First-principles data

## Nb3Te4 in Pm-3m, wavelength: 633, thickness: 10
PBEsol results
smallest principal plasma frequency ħω_p: 4.85 eV
reflectance (633 nm): 63 %
negative of the ratio of the real to the imaginary part of the permittivity at 633 nm: 0.67
L*: 82
a* (redness/greenness): -1
b* (yellowness/blueness): 12

## RuSbAs in P21/c
HSE06 results
calculated smallest direct band-gap energy Eg,dir: 1.11 eV

## LiUSiO5 in Aem2
r2SCAN results
mass per unit volume: 5.64 g/cm³
energy relative to competing phases: 60 meV per atom
energy of cohesion: 6.31 eV/atom

## CsCd2 in Cmcm
a learned potential results
ΔE from this crystal to the lowest-energy alternative found by structure search (both optimized with a machine-learned interatomic potential): 0.0 meV per atom

## SrP2O6 in P21/c
r²SCAN+rVV10 results
enthalpy of formation: -2.72 eV/atom
expt.: SrP2O6 (phase not stated): formation enthalpy -587.5 kcal/mol (derived from vapour pressure data, Knudsen effusion)

## BaSbO2Cl in Cmcm
HSE06+D3 results
volume per atom: 20.0 A^3/atom
expt.: volume 20.63 Å³/atom (diffraction)

## Mg2PI in R-3m
r2SCAN results
volume per atom: 25.7 A^3/atom

## NaMgF3 in I4/mcm
r2SCAN results
volume per atom: 11.3 A^3/atom
expt.: NaMgF3 (Pnma): volume 11.20 Å³/atom (175 K, diffraction)

## CaP2O6 in P41212, treated as non-magnetic
r2SCAN results
enthalpy of formation: -2.69 eV/atom
expt.: CaP2O6 (amorphous): formation enthalpy -587 kcal/mol (298 K)

## ThFe3Co2 in P6/mmm
r2SCAN results
total magnetic moment per atom: 1.68 μ_B/atom

## Sc2TiN3 in I4/mmm
r²SCAN, for the best-conducting or the mean polarisation results
ħω_p of the lowest plasmon (most conductive polarisation or polarisation average): 1.58 eV

## Sc2TcAl in Fm-3m
r²SCAN+rVV10 results
total magnetic moment per atom: 0.00 μ_B/atom

## Mg2Zn3SeS4 in I-4m2
HSE06 results
volume per atom: 21.7 A^3/atom

## ZrO2 in Pbcn
r2SCAN results
calculated smallest direct band-gap energy Eg,dir: 4.85 eV
expt.: ZrO2 (monoclinic, P21/c): smallest direct gap 5.3 eV (electron energy loss spectroscopy)

## triclinic IrTe2 in P-1
r²SCAN+rVV10 results
volume per atom: 24.4 A^3/atom
expt.: IrTe2 (C2): volume 23.77 Å³/atom (100 K, diffraction)

## LiGe2O3(OH)3 in Cm
r²SCAN+rVV10 results
total magnetic moment per atom: 0.00 μ_B/atom

## BaNbN2 in P4/nmm
r2SCAN results
remark: the magnetic order is undecided
largest atom-resolved magnetic moment: 0.07 μ_B
spontaneous magnetization: 0.06 T
abs(P(EF)): 19 %

## KLi5Se3 in Imm2
r²SCAN+rVV10 results
min. optical phonon freq.: 33 1/cm
max. Gamma-point phonon frequency (incl. LO/TO splitting): 528 1/cm
total width of the hyperbolic bands: 249 1/cm

## TlAlSe2 in I4/mcm
r²SCAN+rVV10 results
hole effective mass in the heaviest direction: 3.76 m_e
splitting between the top two valence bands at the VBM: 0.68 eV
minimum energy separation to the next conduction band for states near the CBM: 2.80 eV
minimum splitting between the top two valence bands near the VBM: 0.45 eV
magnitude of the exchange splitting of the conduction band edge: 0.00 eV
splitting between the spin-up and spin-down valence band maxima: 0.00 eV

## Pt2B in P-3m1
r²SCAN+rVV10, from the Fermi surface results
average Drude plasma frequency: 6.99 eV

## BaPbW2O8 in P2
r2SCAN results
enthalpy of formation: -2.42 eV/atom

## SiS2 in Pna21
r2SCAN results
maximum zone-center phonon frequency without the nonanalytic correction: 571 1/cm
frequency of the most intense Raman mode in the 120–400 cm⁻¹ range: 314 1/cm
Raman efficiency of the most intense line between 120 and 400 cm⁻¹: 881.7 10⁻⁹ per cm and steradian
Raman efficiency summed over all non-longitudinal modes between 120 and 400 cm⁻¹: 1251.6 10⁻⁹ per cm and steradian
peak area of the strongest Raman mode in the 120–400 cm⁻¹ region normalized to the area of the entire spectrum: 52 %
expt.: SiS2 (bulk chain structure of edge-sharing tetrahedra, Ibam): highest zone-centre phonon 630 cm⁻¹ (Raman)

## Ga2Al4O9 in P-3c1, temperature: 300, bands: hse06, carriers: holes, doping: 19
strained cells' levels (r²SCAN, without spin-orbit coupling) results
DP constant for holes: 1.8 eV

## NaSb(PO4)2 in C2/m
HSE06 results
calculated smallest direct band-gap energy Eg,dir: 4.77 eV

## Ac2MgO4 in I4/mmm
r²SCAN, of the electrons alone, at long wavelengths results
real part of the refractive index: 2.065
birefringence Δn: 0.046

## Li2In in Cmcm
r2SCAN results
total magnetic moment per atom: 0.00 μ_B/atom

## Si(OH)F3 in C2221
r²SCAN+rVV10 results
exfoliation energy per unit area: 37.4 meV Å⁻²

## In3NbTe4 in I-43m
r²SCAN+rVV10 results
mass per unit volume: 5.78 g/cm³
energy relative to competing phases: 216 meV per atom
energy of cohesion: 3.33 eV/atom

## Na5PbSb in R3m
r2SCAN results
density of states at the Fermi energy: 0.358 per eV per atom

## Cs2ZnO2 in I4/mmm
r2SCAN results
total magnetic moment per atom: 0.00 μ_B/atom

## CsScI3 in P63/mmc
HSE06 results
calculated energy band gap: 0.00 eV

## Hg6(PF6)Te4F3 in R-3
HSE06 results
calculated energy band gap: 3.80 eV